DFT results

We ran r2SCAN+rVV10, at 300 K with vibrations on ZrTiTe4 in P2/m and found that its volume at 300 K with vibrations by r2SCAN is 29.57 Å³ per atom.
We ran r2SCAN+rVV10 on Ag3Hg2In3Te8 in P-4 and found that its density is 6.43 g/cm³, its energy above competing phases is 3 meV/atom and its cohesive energy is 2.72 eV/atom.
When Nd8YCr7O24 in P-1 is calculated with HSE06, the energy of formation is -3.0 eV/atom.
When cubic zinc sulfide is calculated with optB86b-vdW, the energy of formation is -0.8 eV/atom. Experiment gives ZnS (F-43m) a formation enthalpy of -206.1 kJ/mol.